compound & symmetry & case & experimental value & functional & remark & result \\
\hline
cadmium tin sulfide CdSnS2 & R-3m & - & - & PET-OMat-S (machine-learned potential) & - & elastic constant C44 23.62 GPa; Poisson's ratio (Hill average) 0.337; longitudinal speed of sound in a polycrystal 4.118 km/s; transverse speed of sound in a polycrystal 2.043 km/s; elastic Debye temperature 240.1 K \\
hexagonal WSi2 & P6222 & - & WSi2 (I4/mmm): Poisson's ratio = 0.15 (single crystal, ultrasonic pulse echo at room temperature), Debye temperature = 625 K (single crystal, from elastic constants, from pulse-echo elastic constants at room temperature) & r2SCAN & - & elastic constant C44 155.8 GPa; Poisson's ratio (Hill average) 0.217; longitudinal speed of sound in a polycrystal 6.789 km/s; transverse speed of sound in a polycrystal 4.082 km/s; elastic Debye temperature 566.8 K \\
Ga4InP4As & R3m & - & - & GFN1-xTB (tight binding) & - & elastic constant C44 31.64 GPa; Poisson's ratio (Hill average) 0.280; Vickers hardness (empirical estimate) 5.377 GPa; longitudinal speed of sound in a polycrystal 5.236 km/s; transverse speed of sound in a polycrystal 2.896 km/s; elastic Debye temperature 336.9 K \\
tantalum tungsten molybdenum carbide TaW2Mo2C5 & P3m1 & P3m1 order with 7% unlike pairs & - & PET-MAD-S 1.6 (machine-learned potential) & - & elastic constant C44 173.7 GPa; highest zone-centre vibration of the computed cell 832.3 cm⁻¹; energy relative to the P3m1 order with 20% unlike pairs -1.009 meV/atom \\
scandium indium nitride Sc5In2N7 & R-3m & - & - & PET-OMat-S (machine-learned potential) & - & elastic constant C44 94.54 GPa; Poisson's ratio (Hill average) 0.240; longitudinal speed of sound in a polycrystal 7.814 km/s; transverse speed of sound in a polycrystal 4.567 km/s; elastic Debye temperature 659.5 K \\
vanadium iron gallium carbide V3Fe3Ga2C2 & P-4m2 & - & - & MACE-MPA-0 (machine-learned potential) & - & elastic constant C44 70.36 GPa \\
body-centered cubic Sr & - & - & Sr (Fm-3m): Poisson's ratio = 0.284 & PBE & - & elastic constant C44 14.19 GPa; Poisson's ratio (Hill average) 0.272 \\
SbVO4 & I-4m2 & - & - & SevenNet-0 (machine-learned potential) & not the ground state & elastic constant C44 33.33 GPa; Poisson's ratio (Hill average) 0.345; longitudinal speed of sound in a polycrystal 6.301 km/s; transverse speed of sound in a polycrystal 3.063 km/s; elastic Debye temperature 435.9 K \\
ordered Cd0.5Hg0.5Se & P-4m2 & - & - & PET-OMat-S (machine-learned potential) & - & elastic constant C44 20.93 GPa; Poisson's ratio (Hill average) 0.350; longitudinal speed of sound in a polycrystal 3.081 km/s; transverse speed of sound in a polycrystal 1.480 km/s; elastic Debye temperature 158.8 K \\
indium copper gallium oxide InCuGa2O4 & P-6m2 & - & - & MACE-MPA-0 (machine-learned potential) & - & elastic constant C44 31.12 GPa; Poisson's ratio (Hill average) 0.309; longitudinal speed of sound in a polycrystal 5.604 km/s; transverse speed of sound in a polycrystal 2.948 km/s; elastic Debye temperature 423.7 K \\
PdAl2 intermetallic & Fm-3m & - & - & PBE & - & elastic constant C44 37.60 GPa; Poisson's ratio (Hill average) 0.363; longitudinal speed of sound in a polycrystal 5.518 km/s; transverse speed of sound in a polycrystal 2.561 km/s; elastic Debye temperature 330.5 K \\
Cd2AsI & R3m & - & - & PBE+D3(BJ) & doubtful & elastic constant C44 2.43 GPa; Poisson's ratio (Hill average) 0.392 \\
yttrium scandium indium nitride YSc2InN4 & I-4m2 & - & - & PET-OMAD-S (machine-learned potential) & - & elastic constant C44 124.5 GPa \\
lead magnesium selenide Pb2MgSe3 & P-3m1 & - & - & PET-MAD-S 1.6 (machine-learned potential) & - & elastic constant C44 36.11 GPa; Poisson's ratio (Hill average) 0.287; longitudinal speed of sound in a polycrystal 3.528 km/s; transverse speed of sound in a polycrystal 1.927 km/s; elastic Debye temperature 214.8 K \\
HgZn3Se2Te2 & P3m1 & - & - & PBE & doubtful & elastic constant C44 16.23 GPa; Poisson's ratio (Hill average) 0.333; longitudinal speed of sound in a polycrystal 3.357 km/s; transverse speed of sound in a polycrystal 1.681 km/s; elastic Debye temperature 184.3 K \\
ordered InTe0.5Se0.5 & R3m & - & - & PET-OMAD-S+D3(BJ) (machine-learned potential) & - & elastic constant C44 13.10 GPa; Poisson's ratio (Hill average) 0.300 \\
CoPtNi intermetallic & P3m1 & - & - & EAM (force field) & - & elastic constant C44 53.82 GPa; Poisson's ratio (Hill average) 0.360; longitudinal speed of sound in a polycrystal 4.317 km/s; transverse speed of sound in a polycrystal 2.019 km/s; elastic Debye temperature 293.9 K \\
niobium arsenide NbAs & I41md & - & - & PBE & - & elastic constant C44 64.86 GPa \\
L12 Pd3Pt & - & - & - & revPBE & - & elastic constant C44 73.91 GPa; Poisson's ratio (Hill average) 0.371; longitudinal speed of sound in a polycrystal 4.224 km/s; transverse speed of sound in a polycrystal 1.912 km/s; elastic Debye temperature 257.4 K \\
Co9Cu5 intermetallic & P3m1 & - & - & EAM (force field) & - & elastic constant C44 52.63 GPa \\
strontium zirconium tin oxide Sr3Zr2SnO9 & P4/mmm & - & - & MACE-MPA-0 (machine-learned potential) & - & elastic constant C44 71.69 GPa; Poisson's ratio (Hill average) 0.257; longitudinal speed of sound in a polycrystal 6.962 km/s; transverse speed of sound in a polycrystal 3.980 km/s; elastic Debye temperature 540.1 K \\
lanthanum nitride LaN & P63mc & on the lattice of AcN & unstrained LaN (Fm-3m): Debye temperature = 300 K (calorimetric) & MACE-MPA-0 (machine-learned potential) & - & elastic constant C44 27.89 GPa; Poisson's ratio (Hill average) 0.344; longitudinal speed of sound in a polycrystal 4.014 km/s; transverse speed of sound in a polycrystal 1.959 km/s; elastic Debye temperature 223.9 K \\
MoHfSiN & R3m & - & - & PET-MAD-S 1.6 (machine-learned potential) & - & elastic constant C44 108.9 GPa; Poisson's ratio (Hill average) 0.323; longitudinal speed of sound in a polycrystal 5.511 km/s; transverse speed of sound in a polycrystal 2.817 km/s; elastic Debye temperature 392.5 K \\
BiAsSeTe2 & R3m & - & - & PBE+D3(BJ) & - & elastic constant C44 35.30 GPa \\